Bi₂Eu₄O in No. 139
functional: r²SCAN
remark: the magnetic order is undecided
maximum on-site magnetic moment: 6.84 μ_B
spontaneous magnetization: 1.58 T
abs(P(EF)): 100 %
energetic preference for ferromagnetism over the lowest-lying alternative ordering: 2 meV per magnetic atom

Ti₃Br₈ in No. 5
functional: r²SCAN+rVV10
maximum on-site magnetic moment: 1.11 μ_B
spontaneous magnetization: 0.00 T
energetic preference for ferromagnetism over the lowest-lying alternative ordering: -17 meV per magnetic atom

Mo₂MnO₆ in No. 136
functional: r²SCAN+U
maximum on-site magnetic moment: 4.01 μ_B
spontaneous magnetization: 0.79 T
abs(P(EF)): 100 %
energetic preference for ferromagnetism over the lowest-lying alternative ordering: 16 meV per magnetic atom

Zr2FeAl3 in R-3m
functional: PBE
maximum on-site magnetic moment: 1.92 μ_B
spontaneous magnetization: 0.19 T
abs(P(EF)): 7 %
energetic preference for ferromagnetism over the lowest-lying alternative ordering: 6 meV per magnetic atom

Mn₂Ba₂SbAs₃ in No. 44
functional: r²SCAN+rVV10
maximum on-site magnetic moment: 3.97 μ_B
spontaneous magnetization: 0.00 T
energetic preference for ferromagnetism over the lowest-lying alternative ordering: -432 meV per magnetic atom

MnSrAs₂ in No. 44
functional: r²SCAN
maximum on-site magnetic moment: 3.90 μ_B
spontaneous magnetization: 0.00 T
abs(P(EF)): 0.0 %
energetic preference for ferromagnetism over the lowest-lying alternative ordering: -480 meV per magnetic atom

Ga₂MnN₃ in No. 36
functional: r²SCAN
maximum on-site magnetic moment: 3.26 μ_B
spontaneous magnetization: 0.67 T
abs(P(EF)): 100 %
energetic preference for ferromagnetism over the lowest-lying alternative ordering: 9 meV per magnetic atom

Rb2NaCoO4 in I-42m
functional: PBE
maximum on-site magnetic moment: 2.08 μ_B
spontaneous magnetization: 0.00 T
energetic preference for ferromagnetism over the lowest-lying alternative ordering: -47.9 meV per magnetic atom

CoSrO₂ in No. 63
functional: r²SCAN+U
maximum on-site magnetic moment: 2.41 μ_B
spontaneous magnetization: 0.00 T
energetic preference for ferromagnetism over the lowest-lying alternative ordering: -77.9 meV per magnetic atom

C15 Al₂Gd
functional: PBE
maximum on-site magnetic moment: 7.18 μ_B
spontaneous magnetization: 1.39 T
abs(P(EF)): 37 %
energetic preference for ferromagnetism over the lowest-lying alternative ordering: 19 meV per magnetic atom
lab value: saturation moment per atom = 2.277 μB (pendulum magnetometer)

SnNiCo in No. 194
functional: r²SCAN
maximum on-site magnetic moment: 1.26 μ_B
spontaneous magnetization: 0.00 T
abs(P(EF)): 0.0 %
energetic preference for ferromagnetism over the lowest-lying alternative ordering: -18 meV per magnetic atom

Mg3CoO4 in Pm-3m
functional: r²SCAN+U
maximum on-site magnetic moment: 2.56 μ_B
spontaneous magnetization: 0.00 T
energetic preference for ferromagnetism over the lowest-lying alternative ordering: -91 meV per magnetic atom

TiKCl₃ in No. 12
functional: r²SCAN+U
maximum on-site magnetic moment: 1.51 μ_B
spontaneous magnetization: 0.00 T
energetic preference for ferromagnetism over the lowest-lying alternative ordering: -85 meV per magnetic atom

Cd3Cr2O6 in C2/m
functional: r²SCAN+U
remark: the magnetic order is undecided
maximum on-site magnetic moment: 2.45 μ_B
spontaneous magnetization: 0.53 T
energetic preference for ferromagnetism over the lowest-lying alternative ordering: -0.2 meV per magnetic atom

Ni₂V₃Si in No. 227
functional: r²SCAN+rVV10
maximum on-site magnetic moment: 1.22 μ_B
spontaneous magnetization: 0.79 T
abs(P(EF)): 16 %
energetic preference for ferromagnetism over the lowest-lying alternative ordering: 33 meV per magnetic atom

RbMo3O8 in P-3m1
functional: r²SCAN
maximum on-site magnetic moment: 1.38 μ_B
spontaneous magnetization: 0.00 T
energetic preference for ferromagnetism over the lowest-lying alternative ordering: -61 meV per magnetic atom

ReGdO₄Br₂ in No. 63
functional: r²SCAN+rVV10
remark: the magnetic order is undecided
maximum on-site magnetic moment: 6.87 μ_B
spontaneous magnetization: 0.00 T
energetic preference for ferromagnetism over the lowest-lying alternative ordering: 0.0 meV per magnetic atom

FeNaSe₂ in No. 33
functional: r²SCAN
maximum on-site magnetic moment: 3.48 μ_B
spontaneous magnetization: 0.00 T
energetic preference for ferromagnetism over the lowest-lying alternative ordering: -455 meV per magnetic atom

FeO in No. 15
functional: B3LYP
maximum on-site magnetic moment: 3.38 μ_B
spontaneous magnetization: 0.00 T
energetic preference for ferromagnetism over the lowest-lying alternative ordering: -36 meV per magnetic atom
lab value: FeO (Fm-3m): ordered moment = 4.03 μB (for Fe, for the composition Fe₀.₉₉O, at 8 K, by neutron diffraction, on a powder)

HfFe₃Ba₄O₁₂ in No. 8
functional: HSE06
maximum on-site magnetic moment: 3.18 μ_B
spontaneous magnetization: 0.00 T

NbTiO₄ in No. 119
functional: r²SCAN
maximum on-site magnetic moment: 0.40 μ_B
spontaneous magnetization: 0.11 T
abs(P(EF)): 79 %
energetic preference for ferromagnetism over the lowest-lying alternative ordering: 5.3 meV per magnetic atom

Al₂YEuO₆ in No. 31
functional: r²SCAN
maximum on-site magnetic moment: 5.97 μ_B
spontaneous magnetization: 0.68 T
energetic preference for ferromagnetism over the lowest-lying alternative ordering: 4 meV per magnetic atom

NbSi₂N₄ in No. 194
functional: r²SCAN
remark: the magnetic order is undecided
maximum on-site magnetic moment: 0.39 μ_B
spontaneous magnetization: 0.15 T
abs(P(EF)): 60 %
energetic preference for ferromagnetism over the lowest-lying alternative ordering: 0.0 meV per magnetic atom

U3Pt4Ge4 in Immm
functional: r²SCAN
maximum on-site magnetic moment: 2.51 μ_B
spontaneous magnetization: 0.00 T
abs(P(EF)): 0.0 %
energetic preference for ferromagnetism over the lowest-lying alternative ordering: -16 meV per magnetic atom

Mo₂Fe₂O₁₀H₃ in No. 2
functional: r²SCAN+U
maximum on-site magnetic moment: 4.01 μ_B
spontaneous magnetization: 0.00 T
energetic preference for ferromagnetism over the lowest-lying alternative ordering: -9 meV per magnetic atom

LTO NiLa₂O₄
functional: PBE+U
maximum on-site magnetic moment: 1.64 μ_B
spontaneous magnetization: 0.00 T
energetic preference for ferromagnetism over the lowest-lying alternative ordering: -86 meV per magnetic atom
lab value: ordered moment = 1.7 μB (for Ni, roughly, by neutron diffraction)

Ce3Co3As4 in I-43d
functional: PBE
maximum on-site magnetic moment: 0.42 μ_B
spontaneous magnetization: 0.12 T
abs(P(EF)): 17 %
energetic preference for ferromagnetism over the lowest-lying alternative ordering: 2 meV per magnetic atom

Mo₂RbF₇ in No. 139
functional: r²SCAN+U
maximum on-site magnetic moment: 1.55 μ_B
spontaneous magnetization: 0.00 T
energetic preference for ferromagnetism over the lowest-lying alternative ordering: -14 meV per magnetic atom

IrVTi₂ in No. 225
functional: PBE
maximum on-site magnetic moment: 1.40 μ_B
spontaneous magnetization: 0.33 T
abs(P(EF)): 62 %
energetic preference for ferromagnetism over the lowest-lying alternative ordering: 23 meV per magnetic atom

VAgK₂Cl₆ in No. 12
functional: r²SCAN+rVV10
remark: the magnetic order is undecided
maximum on-site magnetic moment: 1.74 μ_B
spontaneous magnetization: 0.09 T
energetic preference for ferromagnetism over the lowest-lying alternative ordering: 0.0 meV per magnetic atom

CrSBr in No. 216
functional: r²SCAN+rVV10
maximum on-site magnetic moment: 2.81 μ_B
spontaneous magnetization: 0.53 T
energetic preference for ferromagnetism over the lowest-lying alternative ordering: 1 meV per magnetic atom
lab value: CrSBr (Pmmn): ordered moment = 3.09 μB (for Cr, at 1.8 K, by neutron diffraction, on a powder); CrSBr (orthorhombic layered van der Waals, Pmmn): saturation moment per atom = 0.9167 μB (single crystal, in a saturating field, magnetization)

Fe2VO5 in C2/c
functional: r²SCAN+U
maximum on-site magnetic moment: 3.96 μ_B
spontaneous magnetization: 0.00 T
energetic preference for ferromagnetism over the lowest-lying alternative ordering: -71 meV per magnetic atom